DFT results

Compound, Space group, Functional, Result, lab value
PrOs4P12, Im-3, r²SCAN, nearest neighbours (P–P) 2.31 Å; nearest neighbours (Os–P) 2.37 Å; nearest neighbours (Pr–P) 3.12 Å, -
Y2Rh5InGe2, P4/mbm, r²SCAN, permittivity at 633 nm (ε1) -0.24; permittivity at 633 nm (ε2) 19, -
BaAgAlF6, P312, r²SCAN, energy of formation -3.36 eV per atom, -
(H5O2)2(SeO4), P-421c, r²SCAN+rVV10, "electrons per atom (filled shells, H 1s) 0.4; band centre from the valence band top (filled shells, H 1s) -6.75 eV; electrons per atom (filled shells, Se 4p) 1.4; band centre from the valence band top (filled shells, Se 4p) -4.65 eV; electrons per atom (filled shells, O 2p) 4.9; band centre from the valence band top (filled shells, O 2p) -2.73 eV", -
Ba4AgBi3O12, Im-3m, r²SCAN, colour CIELAB (L*) 51; colour CIELAB (a*) 0.00; colour CIELAB (b*) -2; colour CIELAB (C*) 2, -
Ca6Pd5Ag, Cmmm, r²SCAN, width of hyperbolic range 0.00 eV; mean interband ε2 from 800 to 2500 nm 39, -
ordered Ba0.5Sr0.5Pd2Si, P-6m2, r²SCAN, interband ε2 (0.5 eV) 14; interband ε2 (0.75 eV) 5.4; interband ε2 (1 eV) 5.0; interband ε2 (1.25 eV) 5.3; interband ε2 (1.5 eV) 9.3; interband ε2 (2 eV) 7.8, -
TaV3Se8, R-3m, r²SCAN+rVV10, resistivity times mean free path along worst axis 246 ×10⁻¹⁶ Ω m²; spin polarisation of current 24 %, -
CsNpF5, C2/c, r²SCAN shifted to the HSE06 gap, refractive index at long wavelengths 1.39; electronic permittivity 1.93; refractive index at 589 nm 1.40; birefringence at long wavelengths 0.038; birefringence at 589 nm 0.040; Abbe number 73, -
HfNb3Co8, R3m, r²SCAN, states at the Fermi level 0.70 per eV per atom, -
C3H4KN7O, P21, r²SCAN+rVV10, quadrupole coupling size (O) 8.17 MHz; highest NQR line (O) 2.20 MHz, -
Fe(C3H6O)2(SCN)2, P-1, r²SCAN+rVV10, volume 11.0 Å³ per atom, "volume = 11.61 Å³/atom (100 K, diffraction)"
C17H13BrO2Se, P-1, r²SCAN+rVV10, energy of formation -0.03 eV per atom, -
MgFe3Rh4, R-3m, r²SCAN, shear modulus 102 GPa; Young's modulus 261 GPa; Poisson ratio 0.27; density 9.15 g/cm³; hydrostatic bulk modulus 190 GPa; universal anisotropy index 0.10, -
BeP2O6, P21/c, r²SCAN, distance to the next valence band 0.00 eV, -
HfRhAu2, Cmcm, r²SCAN, permittivity at 633 nm (ε1) 12; permittivity at 633 nm (ε2) 24, -